Computed values

Task: estimate the DFT (LDA) result for CsSrP [No. 129].
Answer: softest optical mode frequency at q = 0 (negative if unstable) 36.49 cm-1

Q: What does hybrid DFT (HSE06) give for LaNiAl [No. 189]?
A: The calculated band gap is 0.00 eV.
As measured, LaNiAl (phase not stated) has a band gap of 0 eV (a metal, no gap).

Task: estimate the SevenNet-l3i5 (machine-learned potential) result for Rh3AgGa2 [No. 10].
Answer: softest optical mode frequency at q = 0 (negative if unstable) 49.08 cm-1

Q: What does DFT-PBEsol give for InAl3AsBi3 [No. 38]?
A: The bulk modulus B is 46 GPa.

Q: What does MACE-MPA-0+D3(BJ) (machine-learned potential) give for BaB2HfO6 [R-3] (+2% uniaxial strain along [11-20])?
A: The energy difference ΔE with respect to the unstrained lattice is 2.753 meV atom⁻¹ and the uniaxial stress (+ tensile, − compressive) is 3.404 GPa.

Task: estimate the hybrid DFT (HSE06) result for MnPd2Sn [Fm-3m].
Answer: volume per atom 16.5 Å^3/atom
In the lab, it shows a volume of 16.25 Å³/atom (diffraction).

Task: estimate the B3LYP+SOC result for RbAlPH [P63mc] (+3% biaxial strain in the (0001) plane).
Answer: calculated band gap 3.46 eV

Q: What does DFT (r2SCAN) give for SrScGa [No. 129]?
A: The ΔEf is -0.48 eV/atom.